Ba3 O4 Pt1 (I4/mmm), +1% (001) biaxial strain, out-of-plane dimension fixed | PBEsol | lowest optical phonon frequency at Γ (imaginary shown as negative) 27.11 cm-1 | average ε$_{∞}$ 5.622 | mean long-wavelength refractive index 2.371 | refractive index difference n$_{e}$ − n$_{o}$ -0.239
CrB-type YSi | HSE06 (remark: without LO-TO splitting) | highest Γ-point phonon frequency 349 cm-1
C1 Ge3 Pb1 Si3 (Pmm2), under biaxial strain of +3.6% in the (100) plane | PBEsol | lowest optical phonon frequency at Γ (imaginary shown as negative) 75.19 cm-1
Hg1 Mg1 P4 Sn2 (I$\bar{4}$) | vdW-DF3-opt1 | ΔH$_{f}$ -0.1 eV per atom
Al2 As1 P1 (R3m) | PBEsol | static relative permittivity 11
IrNi2InB (P4/mmm) | r2SCAN | volume per atom 13 A^3/atom
Ag1 Au2 In1 (I4/mmm) | PBEsol | ΔH$_{f}$ -0.1 eV per atom
Au1 Sr1 Zn3 (I4mm) | PET-OMAD-S (machine-learned potential) | lowest optical phonon frequency at Γ (imaginary shown as negative) 66.60 cm-1
CuInNO (Pmc21) | MACE-MPA-0 (machine-learned potential) | incompressibility 97 GPa
Cu1 Sn1 (R$\bar{3}$m) | PBEsol | volume per atom 18 A^3/atom; vs experiment: Cu1 Sn1 (P63/mmc): volume 19.33 Å³/atom (diffraction)
SnGeSSe (R3m), +1.5% biaxial strain in the (0001) plane | MS0 | volume per atom 24 A^3/atom
C2 Ge1 Si9 (Pmm2), under uniaxial strain of +1.6% in the [100] direction | PBEsol | lowest optical phonon frequency at Γ (imaginary shown as negative) 78.49 cm-1
K1 Lu1 Se2 (P$\bar{3}$m1) | r2SCAN | lowest optical phonon frequency at Γ (imaginary shown as negative) 81.00 cm-1 | average ε$_{∞}$ 4.967 | mean long-wavelength refractive index 2.229 | refractive index difference n$_{e}$ − n$_{o}$ -0.288
Au1 Ba2 P1 (R$\bar{3}$m) | LDA (remark: doubtful: it includes the strain energy of another functional's geometry) | energy relative to the Fm$\bar{3}$m phase 82.31 meV/atom
Ag1 Ni6 Sb1 (P$\bar{6}$m2) | r2SCAN | net magnetic moment μ 0.3 μB/atom
N1 Ti2 (P$\bar{3}$1m) | LAK | volume per atom 13 A^3/atom; vs experiment: N1 Ti2 (I41/amd): volume 12.58 Å³/atom (diffraction)
La2 Pt1 Se1 (P4/mmm) | PBEsol | incompressibility 78 GPa
B2 Cr1 (R$\bar{3}$m) | HSE12s+SOC | DOS within ~0.2 eV of E$_{F}$ 0.208 states/eV per atom
Lu2 Mo1 O6 (I$\bar{4}$2m) | TASK | m$_{e}$* 3.46 mₑ
B2 Cr2 In1 (Cmmm) | LDA | volume per atom 10 A^3/atom
O6 Sn1 Ti1 Zn2 (R3), using the Zn$_{2}$HfSnO$_{6}$ cell parameters | evGW0@r2SCAN | computed E$_{g}$ (direct) 4.637 eV
CsRb2NbSe3Te (Cm), +1% uniaxial strain along [010] | MS0 | total energy per atom referenced to zero strain 0.132 meV/atom | axial stress under uniaxial loading (tensile positive) 0.140 GPa
Co2 Mo1 Ta1 (Cmmm) | vdW-DF2 (remark: without LO-TO splitting) | highest Γ-point phonon frequency 234 cm-1
Ag1 In2 Li1 Se4 (I$\bar{4}$) | PBEsol | incompressibility 41 GPa
ScSeF (C2/m) | HSE06+D3(BJ) (remark: without LO-TO splitting) | highest Γ-point phonon frequency 394 cm-1
B1 Mg3 N3 (P4/mmm) | LDA | ΔH$_{f}$ -1.2 eV per atom
Ba3 Mo1 O6 (C2/m) | r2SCAN (remark: without LO-TO splitting) | highest Γ-point phonon frequency 759 cm-1
Hg1 S1 Se3 Zn3 (Cm) | PET-OMat-S (machine-learned potential) | lowest optical phonon frequency at Γ (imaginary shown as negative) 29.17 cm-1
Zn2PN3 (Cmc21), -2% uniaxial strain along [100] | r2SCAN | lattice parameter a 9.142 Å | cell length b 5.485 Å | c-axis lattice parameter 4.948 Å | density ρ 5.455 g/cm3 | mean nearest-neighbour distance 1.748 Å | distance from phosphorus to the closest atom in its first coordination shell 1.608 Å; vs experiment: Zn2PN3 (Cmc21): a = 9.418, b = 5.44, c = 4.948 Å (powder X-ray diffraction, on the paper's own axes)
Ba1 Se2 Sr1 Te2 Ti1 (P2$_{1}$) | PBE0+SOC | volume per atom 35 A^3/atom
Mg3MoP4 (Pmn21), -1% uniaxial strain along [100] | PET-OMAD-S (machine-learned potential) (remark: without LO-TO splitting) | highest Γ-point phonon frequency 425 cm-1
As1 K1 S2 (P$\bar{3}$m1) | M11-L | strong-absorption onset (α = 10 μm⁻¹) 2.064 eV | optical reflectivity at a wavelength of 589 nm 38.65 % | optical constant n at 589 nm 4.222 | optical extinction coefficient at a wavelength of 589 nm 0.509 | optical constant n at 193 nm 0.552 | optical extinction coefficient at a wavelength of 193 nm 1.295